Simulation summary

sX-LDA gives ordered Sn$_{0.5}$Ge$_{0.5}$S$_2$ (No. 82) (+4.5% biaxial strain parallel to (100)) a theoretical smallest direct gap of 2.687 eV, an energy relative to the unstrained cell of 19.00 meV/atom and a mean in-plane stress, positive in tension of 2.215 GPa.
r2SCAN meta-GGA gives MgSO$_4$ (No. 82) (+0.5% uniaxial strain parallel to [001]) a theoretical smallest direct gap of 6.401 eV.
LDA (VWN) predicts that SnBi$_4$S$_7$ (No. 164) (-1.2% uniaxial strain parallel to [11$\bar{2}$0]) has a theoretical smallest direct gap of 0.585 eV.
PBE0 predicts that BeHg$_4$Se$_5$ (No. 82) (+1% biaxial strain parallel to (001)) has a theoretical smallest direct gap of 1.149 eV.
r²SCANh gives In3Ga2P4Sb (Cm) (+0.75% shear strain between [100] and [010]) a theoretical smallest direct gap of 1.338 eV, an energy relative to the unstrained cell of 0.134 meV/atom and a shear stress of 0.230 GPa.
HSEsol gives SiC (No. 156) a theoretical smallest direct gap of 3.808 eV. Measurements on SiC (3C, F-43m) find a smallest direct gap of 5.8 eV (X5v-X1c critical point transition, assigned with band calculation, reflectivity).
DFT-LDA predicts that ordered AlP$_{0.5}$As$_{0.25}$Sb$_{0.25}$ (No. 38) (-1.5% biaxial strain parallel to (001)) has a theoretical smallest direct gap of 0.544 eV.
HSE06 hybrid DFT gives TlHfS$_2$Cl (No. 11) (-3% uniaxial strain parallel to [010]) a theoretical smallest direct gap of 2.155 eV.
rev-vdW-DF2 predicts that Be$_3$Zn$_3$S$_5$Se (No. 156) (-1% biaxial strain parallel to (0001)) has a theoretical smallest direct gap of 2.130 eV.
GW (G0W0 from r²SCAN) gives ordered BaTeSe$_{0.5}$S$_{0.5}$ (No. 1) (+2.4% biaxial strain parallel to (001)) a theoretical smallest direct gap of 2.138 eV.
HSE06 hybrid DFT predicts that FrLuS2 (P63/mmc) has a theoretical smallest direct gap of 3.266 eV.
HSE06 hybrid DFT gives LaInO$_3$ (No. 194) (-3% axial strain along [11$\bar{2}$0] at fixed cross-section) a theoretical smallest direct gap of 4.138 eV, an energy relative to the unstrained cell of 9.920 meV/atom and a uniaxial stress, positive in tension of -6.941 GPa.
GW (G0W0 from PBE) gives HfSn2S5Se (Cm) (-3% uniaxial strain along [001]) a theoretical smallest direct gap of 1.637 eV.
HSE06 hybrid DFT predicts that ferroelectric LiNbO3 (R3c) (-1% biaxial strain in the (11-20) plane) has a theoretical smallest direct gap of 5.141 eV, an energy relative to the unstrained cell of 1.702 meV/atom and a mean in-plane stress, positive in tension of -2.639 GPa. As measured, unstrained LiNbO3 (R3c) has a smallest direct gap of 4.3 eV (single crystal, 298 K, direct transition).
HSE06 hybrid DFT gives MoTe$_2$ (No. 187) a theoretical smallest direct gap of 1.430 eV. Experimentally, MoTe2 (P63/mmc) has a smallest direct gap of 1.06 eV (spectroscopic ellipsometry).
MS0 predicts that Sr$_2$CdP$_2$ (No. 36) has a theoretical smallest direct gap of 1.424 eV.
GW (G0W0 from r²SCAN) predicts that OF$_2$ (No. 141) has a theoretical smallest direct gap of 9.345 eV.
r²SCAN50 predicts that KGeSb (No. 160) has a theoretical smallest direct gap of 2.657 eV.
OFR2 gives LiY$_2$AuO$_2$Te$_2$ (No. 115) (+0.8% uniaxial strain parallel to [100]) (remark: doubtful: the cell isn't fully relaxed) a theoretical smallest direct gap of 1.530 eV.
PBEsol0 predicts that InAl$_2$P$_3$ (No. 31) (cell parameters taken from InAl$_2$As$_3$) has a theoretical smallest direct gap of 2.573 eV.
sX-LDA predicts that GaAlN2 (P4/nmm) (-0.8% biaxial strain in the (001) plane) has a theoretical smallest direct gap of 3.408 eV.
r²SCANh predicts that Cs$_4$Sn$_3$PbSb$_4$ (No. 156) ((10$\bar{1}$0) plane strained biaxially by -2.4%, remaining dimensions unchanged) has a theoretical smallest direct gap of 0.634 eV.
CAM-B3LYP+SOC gives ordered Cd$_{0.6}$Hg$_{0.4}$Se (No. 160) (+1% biaxial strain parallel to (10$\bar{1}$0)) a theoretical smallest direct gap of 2.708 eV.
DFT-LDA gives ScSnSbTe$_4$ (No. 160) (+2% uniaxial strain parallel to [0001]) a theoretical smallest direct gap of 0.555 eV.
HSE06 hybrid DFT gives AlBN$_2$ (No. 6) (+1.2% biaxial strain parallel to (100)) a theoretical smallest direct gap of 4.536 eV.
r²SCAN0+SOC gives Cd$_4$PbS$_4$Se (No. 160) a theoretical smallest direct gap of 2.559 eV.
mBJ predicts that chalcopyrite CdSnAs$_2$ has a theoretical smallest direct gap of 0.315 eV. Experiment gives CdSnAs2 (I-42d) a band gap of 0.26 eV (chalcopyrite).
TASK predicts that Sr$_2$CdAsSb (No. 36) (+0.5% biaxial strain parallel to (010)) has a theoretical smallest direct gap of 1.337 eV.
MGGAC gives ordered Ba$_{0.5}$Sr$_{0.5}$Te (No. 123) (+2% axial strain along [001] at fixed cross-section) a theoretical smallest direct gap of 2.493 eV.
AM05 gives GaAlB$_3$N$_5$ (No. 160) (pressure: 20 GPa) a theoretical smallest direct gap of 3.489 eV.
ωB97X gives Ba2LaTaO6 (C2/m) (at 10 GPa) a theoretical smallest direct gap of 10.42 eV.
TASK predicts that BiAsSe$_3$ (No. 160) (pressure: 2 GPa) has a theoretical smallest direct gap of 0.687 eV.